cerium zirconium oxide CeZr6O14 (space group Pmm2, orthorhombic) by r²SCANh → calculated band gap with spin-orbit coupling 3.40 eV, density 6.27 g/cm³, energy above competing phases 44 meV/atom
In2GeS (space group I-42d, tetragonal), temperature: 600, carriers: holes, doping: 19 by DFT (r2SCAN) → calculated band gap with spin-orbit coupling 0.39 eV
cerium hafnium oxide CeHf7O16 (space group P1, triclinic) by hybrid DFT (HSE06) → calculated band gap with spin-orbit coupling 3.74 eV, density 9.94 g/cm³, energy above competing phases 44 meV/atom
sillenite Bi12TiO20, gap: HSE06, wavelength: 633, thickness: 500 by HSE06 (with r²SCAN's spin-orbit coupling added) → calculated band gap with spin-orbit coupling 3.24 eV, calculated excess of the least direct gap over the band gap with spin-orbit coupling 0.28 eV [observed: band gap = 3.1 eV (sillenite, single crystal)]
Y2TeSe2 (space group Immm, orthorhombic), temperature: 600, carriers: holes, doping: 19 by r²SCAN's bands with HSE06's correction to the gap (with spin-orbit coupling) → calculated band gap with spin-orbit coupling 2.06 eV
barium scandium oxide Ba2Sc2O5 (space group Ima2, orthorhombic), temperature: 300, carriers: electrons, doping: 19 by r²SCAN's bands with HSE06's correction to the gap (with spin-orbit coupling) → calculated band gap with spin-orbit coupling 4.31 eV
lead lanthanum oxide Pb4La2O7 (space group P-1, triclinic), gap: HSE06, wavelength: 589, thickness: 500 by HSE06 (with r²SCAN's spin-orbit coupling added) → calculated band gap with spin-orbit coupling 3.21 eV, calculated excess of the least direct gap over the band gap with spin-orbit coupling 0.00 eV
cadmium gallium oxide CdGa10O16 (space group R3m, rhombohedral) by hybrid DFT (HSE06) → calculated band gap with spin-orbit coupling 3.65 eV
scandium gallium sulfide ScGaS3 (space group Cmc21, orthorhombic), temperature: 900, carriers: electrons, doping: 19 by r²SCAN's bands with HSE06+D3's correction to the gap (with spin-orbit coupling) → calculated band gap with spin-orbit coupling 2.56 eV
Al8SbAs7 (space group F-43m, cubic) by r²SCANh → calculated band gap with spin-orbit coupling 1.67 eV, density 3.80 g/cm³, energy above competing phases 22 meV/atom
BaSr2AlO4F (space group I4/mcm, tetragonal), temperature: 600, carriers: electrons, doping: 19 by r²SCAN's bands with HSE06's correction to the gap (with spin-orbit coupling) → calculated band gap with spin-orbit coupling 6.12 eV
Zn8TeS7 (space group F-43m, cubic) by hybrid DFT (HSE06) → calculated band gap with spin-orbit coupling 2.30 eV, density 4.32 g/cm³, energy above competing phases 37 meV/atom
AuGaTeS (space group Cc), temperature: 600, carriers: electrons, doping: 19 by r²SCAN's bands with HSE06's correction to the gap (with spin-orbit coupling) → calculated band gap with spin-orbit coupling 1.95 eV
Ga2GeTe (space group I-42d, tetragonal), temperature: 300, carriers: electrons, doping: 19 by r²SCAN's bands with HSE06's correction to the gap (with spin-orbit coupling) → calculated band gap with spin-orbit coupling 0.97 eV
magnesium beryllium tin phosphide MgBeSn2P4 (space group I-4, tetragonal), temperature: 900, carriers: electrons, doping: 19 by r²SCAN's bands with HSE06's correction to the gap (with spin-orbit coupling) → calculated band gap with spin-orbit coupling 1.87 eV
sulvanite-type copper vanadium telluride (space group P-43m, cubic), temperature: 900, carriers: electrons, doping: 19 by r²SCAN's bands with HSE06's correction to the gap (with spin-orbit coupling) → calculated band gap with spin-orbit coupling 1.01 eV
barium strontium titanium oxide BaSr3Ti4O12 (space group I4mm, tetragonal) by r²SCANh → calculated band gap with spin-orbit coupling 3.11 eV, density 5.38 g/cm³, energy above competing phases 5 meV/atom [observed: Ba0.25Sr0.75TiO3 (alloy, Pm-3m): band gap = 3.4 eV (film, UV-vis spectrophotometry)]
kesterite Cu2BeSnSe4, temperature: 600, carriers: electrons, doping: 19 by DFT (r2SCAN) → calculated band gap with spin-orbit coupling 0.45 eV
hexagonal molybdenum(IV) telluride, gap: HSE06, wavelength: 589, thickness: 500 by HSE06 (with r²SCAN's spin-orbit coupling added) → calculated band gap with spin-orbit coupling 1.11 eV, calculated excess of the least direct gap over the band gap with spin-orbit coupling 0.26 eV [observed: band gap = 1.0 eV (single crystal, resistivity versus temperature)]
hafnium titanium tin oxide Hf3TiSn4O12 (space group Pm, monoclinic) by hybrid DFT (HSE06) → calculated band gap with spin-orbit coupling 3.47 eV, density 7.44 g/cm³, energy above competing phases 146 meV/atom
lanthanum copper oxytelluride (LaCuOTe) (space group P4/nmm, tetragonal), gap: HSE06, wavelength: 589, thickness: 500 by HSE06 (with r²SCAN's spin-orbit coupling added) → calculated band gap with spin-orbit coupling 2.00 eV, calculated excess of the least direct gap over the band gap with spin-orbit coupling 0.00 eV [observed: band gap = 2.3 eV (ZrCuSiAs type, direct)]
Mg3MnTe4 (space group P-3m1) by r²SCANh → calculated band gap with spin-orbit coupling 2.09 eV, density 5.08 g/cm³, energy above competing phases 61 meV/atom
lithium cadmium indium selenide LiCd2InSe4 (space group Cm, monoclinic), temperature: 300, carriers: holes, doping: 19 by DFT (r2SCAN) → calculated band gap with spin-orbit coupling 1.14 eV
lead titanium oxide Pb7TiO16 (space group Immm, orthorhombic) by hybrid DFT (HSE06) → calculated band gap with spin-orbit coupling 1.03 eV, density 9.08 g/cm³, energy above competing phases 34 meV/atom